compound, symmetry, system, theory, remark, result, measured
trigonal GaAlBP3, P3m1, -, PET-MAD-S 1.6 (machine-learned potential), -, elastic modulus C44 54.38 GPa, -
trigonal ordered Ta1.5Nb1.5CAs2, P-3m1, -, MACE-MPA-0 (machine-learned potential), -, volume per atom 15.5 Å^3/atom, -
L12 Ni3Fe, Pm-3m, -, PBE, -, net spin moment 1.20 μ_B/atom, saturation moment per atom = 1.183 μB (magnetic induction)
monoclinic Ba2FeAs2O8, C2/m, -, PBE+U, -, ΔH_f -2.39 eV/atom, -
monoclinic WO3, P2_1/c, -, PBEsol, doubtful, effective mass of electrons 0.44 m_0, "electron mass = 0.9 m_e (298 K, approximate value)"
GaInN2, Cm, -, PBE, doubtful: it includes the strain energy of another functional's geometry, ΔH_f 0.23 eV/atom, -
monoclinic K4AgAuBi2, C2/m, under biaxial strain of -0.5% in the (100) plane, PBEsol, -, volume per atom 34.2 Å^3/atom, -
orthorhombic PdV2O4, Imma, -, r2SCAN, -, net spin moment 0.55 μ_B/atom, -